Computed values

compound  symmetry  case  method  calculated E$_{g}$ [eV]  measured
IrNiGaBi  Pmn21  (100) surface, 7.8 Å film  DFT (PBEsol)  0.0  -
InGaS$_{2}$  R3m, No. 160  -  PBE0@PBE  2.3  -
Al$_{2}$AsP  P$\bar{4}$m2, No. 115  -  PBEsol+D3(BJ)  1.1  -
GaAl$_{2}$  I4/mmm, No. 139  -  PBE+D2  0.0  -
sylvite (potassium chloride)  -  -  HSE06 hybrid DFT  6.7  band gap = 8.4 eV (direct)
Mo$_{3}$TlSe$_{3}$  P6$_{3}$/m, No. 176  (0001)-oriented surface, 4.5 Å slab  DFT (PBEsol)  0.0  bulk Mo3TlSe3 (Fe3Te3Tl type, P63/m): band gap = 0 eV (a metal, no gap)
Ge$_{3}$C  P$\bar{6}$m2, No. 187  (11$\bar{2}$0)-oriented surface, 5.4 Å slab  DFT (PBE)  0.0  -
Sn$_{3}$C$_{2}$Ge  P3m1, No. 156  (11$\bar{2}$0)-oriented surface, 5.7 Å slab  DFT (PBE)  0.0  -
ThPb  -  slab cut parallel to the (11$\bar{2}$0) plane, film thickness ~9 Å  DFT (PBEsol)  0.0  -
rock-salt AgCl  Fm-3m  -  GLLB-SC  2.4  band gap = 3.25 eV (4.2 K, optical absorption)
BaCaTi$_{2}$O$_{6}$  P4/mmm, No. 123  -  DFT (PBEsol)  1.8  -
KHg$_{2}$  -  slab cut parallel to the (110) plane, about 11 Å thick, with cadmium in place of the outermost mercury  DFT (PBEsol)  0.0  -
Cs$_{2}$PbSnBr$_{6}$  P4/mmm, No. 123  -  HSE06 hybrid DFT  1.3  -
In$_{4}$Ga$_{2}$TeSe$_{5}$  Cm, No. 8  2D sheet, N = 2 layers  HSE06@PBE  1.6  -
Cd$_{2}$Zn$_{4}$S$_{3}$Te$_{3}$  Cm, No. 8  -  PBEsol0  2.0  -
AlTaO$_{4}$ (aluminum tantalate)  C2/m, No. 12  (0 0 1)-oriented surface, 18.4 Å slab  HSE03  5.2  -
ZrTi5N6  C2/m  (100) surface, 13.0 Å film  DFT (PBE)  0.0  -
Ni$_{2}$Al$_{5}$  R$\bar{3}$m, No. 166  -  DFT-LDA  0.0  -
PdIr  R$\bar{3}$m, No. 166  (10$\bar{1}$1)-oriented surface, 4.7 Å slab  r2SCAN meta-GGA  0.0  -
InGaAlAs$_{3}$  Imm2, No. 44  (0 1 0)-oriented surface, 6.2 Å slab  DFT (PBE)  0.3  -
Sn$_{2}$STe$_{2}$Se  P2/m, No. 10  -  HSE03  0.0  -
zincblende boron phosphide  F$\bar{4}$3m, No. 216  (1 1 0)-oriented surface, 16.0 Å slab  HSE06 hybrid DFT  1.2  bulk BP (F-43m): band gap = 2.0 eV (298 K)
Ge3Sb2SeS2Te3  Cm  -  HSE06 hybrid DFT  0.6  -
Bi$_{2}$Sb$_{2}$Se$_{3}$Te$_{3}$  Cm, No. 8  -  HSE06@PBE  0.2  -